Computed values

With r2SCAN+rVV10, we obtain for Ni3AgSn2Sb in Cm (+3% biaxial strain in the (100) plane, other dimensions held) an electronic DOS in a window of about ±0.2 eV centered on the Fermi energy of 0.439 states/eV per atom, an E$_{strain}$ of 23.18 meV per atom and a direction-averaged in-plane stress σ$_{ip}$ (positive for tension) of 6.686 GPa.

Calculations on Ru2NiSn3 in Cmmm with HSE yield an electronic DOS in a window of about ±0.2 eV centered on the Fermi energy of 0.418 states/eV per atom.

With BLYP, we obtain for CdHgMgTe3 in I4mm (at 1 GPa) an electronic DOS in a window of about ±0.2 eV centered on the Fermi energy of 0.352 states/eV per atom.

With GGA-PBEsol, we obtain for Lu$_5$BiTe$_4$ in Immm, No. 71 an electronic DOS in a window of about ±0.2 eV centered on the Fermi energy of 0.476 states/eV per atom.

With TASK, we obtain for Ga4PBi3 in P-43m (on the lattice of Ga4AsBi3) an electronic DOS in a window of about ±0.2 eV centered on the Fermi energy of 0.018 states/eV per atom.

With HSE, we obtain for MgSc$_4$Al$_5$ in P4/mmm, No. 123 (under biaxial strain of +1.5% in the (001) plane) an electronic DOS in a window of about ±0.2 eV centered on the Fermi energy of 0.422 states/eV per atom, an E$_{strain}$ of 1.961 meV per atom and a direction-averaged in-plane stress σ$_{ip}$ (positive for tension) of 1.101 GPa.

With r2SCAN+SOC, we obtain for W$_6$PtAl in Pm-3, No. 200 (remark: doubtful) an electronic DOS in a window of about ±0.2 eV centered on the Fermi energy of 0.406 states/eV per atom.

With GGA-PBEsol, we obtain for Sc$_2$HfN$_3$ in P-3m1, No. 164 an electronic DOS in a window of about ±0.2 eV centered on the Fermi energy of 0.173 states/eV per atom.

With HSE, we obtain for Nb$_2$Mo$_5$ in C2/m, No. 12 an electronic DOS in a window of about ±0.2 eV centered on the Fermi energy of 0.403 states/eV per atom, a Hill-averaged shear modulus G$_H$ of 113.1 GPa, a polycrystalline Young's modulus (Hill) of 296.2 GPa, an isotropic Poisson ratio (VRH) of 0.309, a polycrystalline longitudinal sound velocity of 6.443 km/s and a polycrystalline shear wave velocity of 3.385 km/s.

With r2SCAN+rVV10, we obtain for NiPt$_4$Al$_5$ in P3m1, No. 156 an electronic DOS in a window of about ±0.2 eV centered on the Fermi energy of 0.383 states/eV per atom.

With HSE, we obtain for HgSnSeTe in P4/mmm, No. 123 an electronic DOS in a window of about ±0.2 eV centered on the Fermi energy of 0.299 states/eV per atom and an average Fermi velocity of 7.037 10⁵ m/s.

With GGA-PBEsol, we obtain for Au4Ga3Bi3 in P3m1 (+1% biaxial strain in the (0001) plane) an electronic DOS in a window of about ±0.2 eV centered on the Fermi energy of 0.384 states/eV per atom, an E$_{strain}$ of 1.486 meV per atom and a direction-averaged in-plane stress σ$_{ip}$ (positive for tension) of 0.920 GPa.

Calculations on MgScPt$_4$Ge$_2$ in Amm2, No. 38 with r²SCAN yield an electronic DOS in a window of about ±0.2 eV centered on the Fermi energy of 0.306 states/eV per atom.

Calculations on NbMn2Te6 in C2/m (on the lattice of NbTi2Te6) with rVV10 yield an electronic DOS in a window of about ±0.2 eV centered on the Fermi energy of 0.500 states/eV per atom, a spin polarisation near the Fermi level of -41.00 % and a highest spin magnetic moment among all atomic sites of 2.776 Bohr magnetons.

Calculations on Fe3S4 in C2/m with GGA-PBEsol yield an electronic DOS in a window of about ±0.2 eV centered on the Fermi energy of 0.721 states/eV per atom, a spin polarisation near the Fermi level of 15.81 % and a highest spin magnetic moment among all atomic sites of 0.382 Bohr magnetons. In the lab, Fe3S4 (Fd-3m) shows an ordered moment of 3.25 μB (for Fe, 10 K, neutron powder diffraction).

Calculations on Ti$_2$ZrSe$_2$Te$_4$ in P3m1, No. 156 (under biaxial strain of +0.8% in the (0001) plane) with GGA-PBEsol yield an electronic DOS in a window of about ±0.2 eV centered on the Fermi energy of 0.693 states/eV per atom.

With GGA-PBEsol, we obtain for Sn$_3$Si$_2$C$_3$ in Fmm2, No. 42 an electronic DOS in a window of about ±0.2 eV centered on the Fermi energy of 0.510 states/eV per atom.

Calculations on Pt2CuAl in P4/mmm with DFT-LDA yield an electronic DOS in a window of about ±0.2 eV centered on the Fermi energy of 0.181 states/eV per atom and an average Fermi velocity of 6.185 10⁵ m/s.

With AM05, we obtain for TaPd$_2$In in P4/mmm, No. 123 (constrained to the ZrPd$_2$In lattice) an electronic DOS in a window of about ±0.2 eV centered on the Fermi energy of 0.810 states/eV per atom and an average Fermi velocity of 2.940 10⁵ m/s.

Calculations on Cu$_4$In$_3$Sn$_3$ in P3m1, No. 156 with GGA-PBEsol yield an electronic DOS in a window of about ±0.2 eV centered on the Fermi energy of 0.301 states/eV per atom.

Calculations on B4N2PAs in P3m1 with r²SCAN yield an electronic DOS in a window of about ±0.2 eV centered on the Fermi energy of 0.045 states/eV per atom.

With r2SCAN+SOC, we obtain for SrAg$_2$Sn$_2$ in Pmmn, No. 59 (remark: doubtful) an electronic DOS in a window of about ±0.2 eV centered on the Fermi energy of 0.473 states/eV per atom.

With DFT-LDA, we obtain for MoFeIr$_2$ in P4/mmm, No. 123 an electronic DOS in a window of about ±0.2 eV centered on the Fermi energy of 0.756 states/eV per atom and an average Fermi velocity of 4.114 10⁵ m/s.

With GGA-PBEsol, we obtain for Zn2LaAuTe4 in P2/m an electronic DOS in a window of about ±0.2 eV centered on the Fermi energy of 0.297 states/eV per atom.